First-principles data

| Crystal | Symmetry | Method | Néel temperature from energy mapping [K] | experiment |
|---|---|---|---|---|
| Li$_2$CoCl$_4$ | #65 | r2SCAN+U fit to orders, Monte Carlo | 10 | Néel temperature = 6.8 K (by magnetic susceptibility, on a powder) |
| VTcBr4Cl2 | C2 | r2SCAN+U fit to orders, Monte Carlo | 58 | - |